First-principles data

La1 Pd1 Pr6 [P$\bar{6}$m2]; r2SCAN; volume 35.2 Å³/atom
SnGeTeSe [Pmn21]; r2SCAN+rVV10; volume 27.3 Å³/atom
Cu2 Nd14 P6 S7 [Pmmm]; r2SCAN; volume 23.8 Å³/atom
Ge3 Te5 [R$\bar{3}$m]; r2SCAN+rVV10; volume 27.0 Å³/atom
B3 TiC; HSE06; volume 13.0 Å³/atom [experiment: TiC (Fm-3m): volume = 10.13 Å³/atom (diffraction)]
Ag3 Br8 Li3 Pb1 [R$\bar{3}$m]; r2SCAN+rVV10; volume 24.4 Å³/atom
Be2 O6 Sb1 Sc1 [R$\bar{3}$]; r2SCAN; volume 10.0 Å³/atom
Li7 Pb2 [P$\bar{3}$m1]; r2SCAN; volume 18.5 Å³/atom [experiment: volume = 18.66 Å³/atom (diffraction)]
Co3 Sc2 Ta1 [Cmmm]; r2SCAN; volume 15.1 Å³/atom
Ag3 P6 Sn5 [I$\bar{4}$3m]; HSEsol; volume 22.4 Å³/atom
Hf3 S6 Tl1 [P$\bar{3}$m1]; r2SCAN+rVV10; volume 22.6 Å³/atom
Mg5 P4 Sr1 [P$\bar{3}$m1]; r2SCAN; volume 21.2 Å³/atom
O3 Ti1 Tl2 [Pnma]; r2SCAN+U; volume 19.4 Å³/atom
Ni2Al3Si [P-4m2]; r2SCAN; volume 14.3 Å³/atom
F5 H1 Mn3 [Cmmm]; r2SCAN+U; volume 12.7 Å³/atom
Hf11 Mg4 N16 [I4/mmm]; r2SCAN; volume 11.6 Å³/atom
Cu2 Hf1 Sc1 [Fm$\bar{3}$m]; r2SCAN; volume 16.8 Å³/atom
As1 Na2 Sb1 Se4 [P$\bar{1}$]; r2SCAN+rVV10; volume 26.4 Å³/atom
Ba2Au2Sn15 [C2/m]; r2SCAN; volume 35.5 Å³/atom
InAlTe5 [Cmc21]; r2SCAN+rVV10; volume 34.4 Å³/atom
Ba1 Nb1 O6 Ta1 [P6$_{3}$]; r2SCANh; volume 15.6 Å³/atom
Ni1 O7 Si2 Ti1 [P1]; r2SCAN+U; volume 10.8 Å³/atom
O7 Sn2 Ta2 [Fd$\bar{3}$m]; r2SCAN; volume 13.7 Å³/atom [experiment: volume = 13.04 Å³/atom (diffraction)]
Ga2 In1 Se4 [Cc]; r2SCAN+rVV10; volume 26.9 Å³/atom